DFT results

dysprosium niobium boride DyNbB4 (P6/mmm, no. 191)
functional: PBEsol
bulk modulus K: 234 GPa

perovskite SrHfS3 (Pnma)
functional: r2SCAN+rVV10
bulk modulus K: 81 GPa

lead iron oxide PbFe2O4 (Pnma, no. 62)
functional: r2SCAN+U
bulk modulus K: 169 GPa

barium osmium iridium boride Ba2Os3IrB4 (P-4m2, no. 115)
functional: r2SCAN
bulk modulus K: 104 GPa

barium strontium mercury germanide BaSrHgGe (P4/nmm, no. 129)
functional: r2SCAN
bulk modulus K: 35 GPa

In2TiSe5 (C2/m)
functional: r2SCAN
bulk modulus K: 37 GPa

CaY6O6N2 (Fm-3m)
functional: r2SCAN
bulk modulus K: 150 GPa

cesium rubidium tin oxide CsRbSn2O3 (R-3m, no. 166)
functional: r2SCAN+rVV10
bulk modulus K: 29 GPa

iron gallium fluoride FeGaF5 (C2/m, no. 12)
functional: r2SCAN+U
bulk modulus K: 52 GPa

yttrium tungsten carbide YW4C4 (I4/m, no. 87)
functional: r2SCAN
bulk modulus K: 237 GPa

Mn-Ir-Be compound Mn2IrBe3 (P6_3/mmc, no. 194)
functional: r2SCAN
bulk modulus K: 128 GPa

indium selenide In2Se3 (P2_1, no. 4)
functional: r2SCAN+rVV10
bulk modulus K: 33 GPa
measured: In2Se3 (beta' (monoclinic, layered), C2/m): bulk modulus 41.7 GPa (powder, synchrotron XRD in diamond anvil cell)

hafnium telluride Hf3Te (Pm-3n, no. 223)
functional: r2SCAN
bulk modulus K: 113 GPa

paracelsian (BaAl2Si2O8)
functional: r2SCAN
bulk modulus K: 73 GPa

molybdenum chromium carbide MoCrC2 (P-6m2, no. 187)
functional: r2SCAN
bulk modulus K: 356 GPa

chromium oxide Cr3O5 (P-1, no. 2)
functional: r2SCAN+U
bulk modulus K: 154 GPa

K-Au compound KAu (Fm-3m, no. 225)
functional: r2SCAN+rVV10
bulk modulus K: 15 GPa

iron ruthenium aluminum silicide Fe2Ru2AlSi3 (Pn-3m, no. 224)
functional: r2SCAN
bulk modulus K: 260 GPa

ScFe2Ga (I4/mmm)
functional: r2SCAN
bulk modulus K: 106 GPa

hafnium tantalum carbide Hf5Ta7C8 (R3m, no. 160)
functional: r2SCAN
bulk modulus K: 250 GPa

Pr3Th4N7 (R3)
functional: r2SCAN
bulk modulus K: 164 GPa

Ac2Ge2O7 (P-1, no. 2)
functional: r2SCAN
bulk modulus K: 104 GPa

RhVO4 (Pnc2)
functional: r2SCAN+U
bulk modulus K: 218 GPa

Rh-Mn-Ga compound Rh2MnGa (Fm-3m, no. 225)
functional: r2SCAN
bulk modulus K: 200 GPa